First-principles data

Task: estimate the DFT-PBEsol result for MnFePt2Ni4 in P-4m2 (2 + 2 superlattice).
Answer: volume 11.9 Å3/atom

Task: estimate the PET-OMat-S (machine-learned potential) result for cubic Y2AgMg in Fm-3m, No. 225.
Answer: Voigt–Reuss–Hill shear modulus 22.28 GPa, VRH-averaged elastic modulus E 58.24 GPa, C11 68.27 GPa, C12 41.22 GPa, C44 31.14 GPa and highest zone-center phonon frequency of the computed cell 221.0 cm⁻¹

Q: What does PET-OMat-S (machine-learned potential) give for trigonal LiYbAg2SbP in P-3m1, No. 164 (SL with (m, n) = (2, 2))?
A: The C44 is 25.71 GPa, the polycrystalline Poisson's ratio ν (Hill average) is 0.343, the polycrystalline longitudinal sound velocity is 3.687 km s⁻¹, the transverse acoustic velocity v_T in polycrystalline form is 1.805 km s⁻¹ and the Debye characteristic temperature from elastic data is 223.9 K.

Q: What does PET-OMat-S (machine-learned potential) give for orthorhombic Mn4Fe2Pb3Ge3 in Pmmm, No. 47 (SL with (m, n) = (1, 1))?
A: The Voigt–Reuss–Hill shear modulus is 56.07 GPa, the VRH-averaged elastic modulus E is 137.2 GPa, the polycrystalline Poisson's ratio ν (Hill average) is 0.224, the polycrystalline longitudinal sound velocity is 4.111 km s⁻¹, the transverse acoustic velocity v_T in polycrystalline form is 2.453 km s⁻¹ and the Debye characteristic temperature from elastic data is 312.0 K.

Q: What does DFT-PBEsol give for NiAs-type titanium monosulphide?
A: The volume is 14.3 Å3/atom.
Experimentally, TiS (P63/mmc) has a volume of 15.18 Å³/atom (diffraction).

Q: What does hybrid DFT (HSE06) give for hexagonal CoMoAs2 in P6_3/mmc, No. 194?
A: The calculated band gap is 0.00 eV.

Q: What does HSEsol give for monoclinic Cu4Ge2TeSSe4 in Cm, No. 8 (SL with (m, n) = (1, 1))?
A: The threshold energy for strong absorption (10 per micrometer) is 1.422 eV, the R at 589 nm is 33.62 %, the n(589 nm) is 3.252, the extinction coefficient k at 589 nm is 1.232, the n(193 nm) is 2.310 and the extinction coefficient k at 193 nm is 1.619.

Task: estimate the DFT-PBEsol result for Ir2SnGe in P-6m2 (3 + 3 superlattice).
Answer: R at 589 nm 60.28 %, n(589 nm) 2.131, extinction coefficient k at 589 nm 3.415, n(193 nm) 1.720 and extinction coefficient k at 193 nm 2.559